First-principles data

[GGA-PBEsol] tetragonal LaCo₂B₂(100) slab (No. 139), 5.3-Å-thick slab: DOS near E_F (about ±0.2 eV) = 0.682 states/eV per atom
[AM05] NiAl (R-3m): DOS near E_F (about ±0.2 eV) = 0.396 states/eV per atom, average band velocity magnitude at E_F = 6.373 10⁵ m/s
[r2SCAN+rVV10] orthorhombic PdAuSn₈ (No. 21): DOS near E_F (about ±0.2 eV) = 0.353 states/eV per atom
[LDA] C14 Laves phase TiFe₂(101̄0) slab (No. 194), 7.9-Å-thick slab: DOS near E_F (about ±0.2 eV) = 1.369 states/eV per atom, spin polarisation in the vicinity of the Fermi level = -17.86 %, maximum atom-resolved spin moment = 1.812 μB
[GGA-PBE] CsCl-type FeRh(110) slab, 17.0-Å-thick slab: DOS near E_F (about ±0.2 eV) = 0.951 states/eV per atom, spin polarisation in the vicinity of the Fermi level = -72.03 %, maximum atom-resolved spin moment = 3.227 μB
[RPBE+SOC] cubic Pt(110) slab (No. 225), 9.7-Å-thick slab: DOS near E_F (about ±0.2 eV) = 1.675 states/eV per atom
[LDA (VWN)] L10 NiPt (P4/mmm): DOS near E_F (about ±0.2 eV) = 1.690 states/eV per atom, average band velocity magnitude at E_F = 3.000 10⁵ m/s, spin polarisation in the vicinity of the Fermi level = -44.99 %, maximum atom-resolved spin moment = 0.683 μB [lab value: Ni0.5Pt0.5 (alloy, Fm-3m): ordered moment = 0.28 μB (for Ni, magnetic diffuse neutron scattering)]
[GGA-PBEsol] CaN2 (I4/mmm): DOS near E_F (about ±0.2 eV) = 0.430 states/eV per atom, average band velocity magnitude at E_F = 5.652 10⁵ m/s
[BLYP] face-centered cubic Pd(001) slab, 3.9-Å-thick slab: DOS near E_F (about ±0.2 eV) = 2.046 states/eV per atom
[GGA-PBE] tetragonal TiAu₄ (No. 87) (remark: doubtful): DOS near E_F (about ±0.2 eV) = 0.486 states/eV per atom
[optB88-vdW] tetragonal MoGeSi(110) slab (No. 107), 9.2-Å-thick slab: DOS near E_F (about ±0.2 eV) = 0.537 states/eV per atom
[LDA] orthorhombic Fe₃CoB₂(110) slab (No. 42), 5.4-Å-thick slab: DOS near E_F (about ±0.2 eV) = 0.921 states/eV per atom, spin polarisation in the vicinity of the Fermi level = -38.78 %, maximum atom-resolved spin moment = 2.535 μB
[vdW-DF-cx] trigonal HfSeTe (No. 156), two-dimensional structure, 1L: DOS near E_F (about ±0.2 eV) = 0.226 states/eV per atom
[GGA-PBE] WMo4 (Fmmm), (010) surface, 8.9 Å film: DOS near E_F (about ±0.2 eV) = 0.904 states/eV per atom
[GGA-PBE] tetragonal SrLaBi(100) slab (No. 139), 4.9-Å-thick slab: DOS near E_F (about ±0.2 eV) = 2.054 states/eV per atom
[GGA-PBE] hexagonal TaNbN₂(112̄0) slab (No. 187), 4.5-Å-thick slab: DOS near E_F (about ±0.2 eV) = 0.709 states/eV per atom
[GGA-PBEsol] orthorhombic HfTiN(010) slab (No. 65), 3.8-Å-thick slab: DOS near E_F (about ±0.2 eV) = 0.991 states/eV per atom
[r²SCAN] CsCl-type LiHg(110) slab (No. 221), 11.5-Å-thick slab: DOS near E_F (about ±0.2 eV) = 0.373 states/eV per atom
[GGA-PBE] orthorhombic YHfCoNi(010) slab (No. 26), 5.1-Å-thick slab: DOS near E_F (about ±0.2 eV) = 0.798 states/eV per atom
[GGA-PBEsol] Fe₂Co, (001) slab, ~12 Å slab cut parallel to {110} of the cubic parent structure, with Ru occupying the outermost Fe sites: DOS near E_F (about ±0.2 eV) = 1.429 states/eV per atom, spin polarisation in the vicinity of the Fermi level = -24.62 %, maximum atom-resolved spin moment = 2.542 μB
[PBE+rVV10L] cubic LaB₁₂(001) slab (No. 225), 11.4-Å-thick slab: DOS near E_F (about ±0.2 eV) = 0.219 states/eV per atom
[r²SCAN] hcp Y(112̄0) slab, 7.2-Å-thick slab: DOS near E_F (about ±0.2 eV) = 1.784 states/eV per atom
[GGA-PBE] trigonal VNbCN(112̄0) slab (No. 156), 7.3-Å-thick slab: DOS near E_F (about ±0.2 eV) = 0.817 states/eV per atom
[vdW-DF] OsRuB4 (Pmm2), (110) surface, 7.3 Å film: DOS near E_F (about ±0.2 eV) = 0.304 states/eV per atom
[GGA-PBE] tetragonal AlCu(110) slab (No. 123), 11.8-Å-thick slab: DOS near E_F (about ±0.2 eV) = 0.335 states/eV per atom
[GGA-PBEsol] TaSeTe (R3m), sheet, 2 layers: DOS near E_F (about ±0.2 eV) = 0.883 states/eV per atom
[LDA] Cu2Sb-type MnAlGe(100) slab (No. 129), 3.8-Å-thick slab: DOS near E_F (about ±0.2 eV) = 0.867 states/eV per atom, spin polarisation in the vicinity of the Fermi level = -51.94 %, maximum atom-resolved spin moment = 3.339 μB
[GGA-PBEsol] Ag (Fm-3m), (001) surface, 8.1 Å film: DOS near E_F (about ±0.2 eV) = 0.295 states/eV per atom
[LDA] Sn, (001) film, about 9 Å thick: DOS near E_F (about ±0.2 eV) = 0.538 states/eV per atom
[GGA-PBE] epsilon-TaN(101̄0) slab (No. 189), 7.5-Å-thick slab: DOS near E_F (about ±0.2 eV) = 0.380 states/eV per atom
[vdW-DF-cx] monoclinic VSnS₄ (No. 10), two-dimensional structure, 1L: DOS near E_F (about ±0.2 eV) = 0.431 states/eV per atom, spin polarisation in the vicinity of the Fermi level = 55.57 %, maximum atom-resolved spin moment = 0.764 μB
[LDA] Al, (111) film, about 12 Å thick: DOS near E_F (about ±0.2 eV) = 0.488 states/eV per atom